Computed values

When rhombohedral ordered Ge0.25Si0.75 (R3m, no. 160) is calculated with PBE, the lattice constant a is 3.919 Å, the lattice constant c is 19.19 Å, the density is 3.061 g/cm³, the mean distance to the nearest neighbour is 2.383 Å and the shortest distance between two atoms other than H is 2.367 Å. When beta-TiCl3 is calculated with rev-vdW-DF2, the lattice constant a is 6.176 Å and the lattice constant c is 5.637 Å. Experimentally, TiCl3 (P63/mcm) has a = 6.27, c = 5.82 Å (powder). We ran r2SCAN on Hf substituting for Ca (Hf_Ca) in tetragonal CaPd2Ge2 (I4/mmm, no. 139) (sublattice concentration 1/5) and found that its lattice constant a is 4.245 Å, its lattice constant c is 10.15 Å, its mean distance from the doped site to its 16 nearest neighbours is 3.245 Å and its change in volume per atom is -2.569 %. We ran r2SCAN on orthorhombic MgAlB4 (Immm, no. 71) and found that its lattice constant a is 3.040 Å, its lattice constant b is 5.248 Å and its lattice constant c is 6.660 Å. When N substituting for O (N_O) (next to 1 Cd and 3 In) in cubic ordered Cd0.5Zn0.5In2O4 (F-43m, no. 216) (with 12.5% nitrogen) is calculated with PBEsol, the lattice constant a is 9.099 Å, the mean distance from the doped site to its 4 nearest neighbours is 2.158 Å and the change in volume per atom is 0.690 %. When orthorhombic FeNiB (Fmmm, no. 69) is calculated with PBEsol, the lattice constant a is 4.150 Å, the lattice constant b is 6.974 Å, the lattice constant c is 7.157 Å, the density is 8.040 g/cm³, the mean distance to the nearest neighbour is 2.112 Å and the shortest distance between two atoms is 2.075 Å. We ran PBEsol on In substituting for Sb (site 2 of 2) in PtBiSb (R3) (1 in 8) and found that its lattice constant a is 9.343 Å, its lattice constant c is 11.39 Å, its mean distance from the doped site to its 4 nearest neighbours is 2.763 Å and its change in volume per atom is 0.179 %. When P substituting for S (P_S) (4-fold site) in orthorhombic AgTaS3 (Cmcm, no. 63) (with 8.33% phosphorus) is calculated with PBE, the lattice constant a is 3.366 Å, the lattice constant b is 14.40 Å, the lattice constant c is 7.749 Å, the mean distance from the doped site to its 4 nearest neighbours is 2.494 Å and the change in volume per atom is -0.568 %. When rhombohedral Al2NP (R3m, no. 160) (with -1.5% equibiaxial strain parallel to (0001) in the ordered crystal's frame) is calculated with PBEsol, the lattice constant a is 3.394 Å and the lattice constant c is 17.59 Å. When rhombohedral Hf2NP (R-3m, no. 166) is calculated with PBE, the lattice constant a is 3.407 Å and the lattice constant c is 17.56 Å. We ran PBEsol on TaWMo (Fmm2) and found that its lattice constant a is 3.177 Å, its lattice constant b is 4.540 Å, its lattice constant c is 13.42 Å, its density is 15.81 g/cm³, its mean distance to the nearest neighbour is 2.714 Å and its shortest distance between two atoms is 2.690 Å. When Al substituting for Si (Al_Si) (site 2 of 3) in monoclinic ordered Ge1.5Si1.5N4 (Pm, no. 6) (sublattice concentration 1/6) is calculated with PBEsol, the lattice constant a is 7.858 Å, the lattice constant b is 3.007 Å, the lattice constant c is 7.924 Å, the mean distance from the doped site to its 4 nearest neighbours is 1.829 Å and the change in volume per atom is 1.715 %.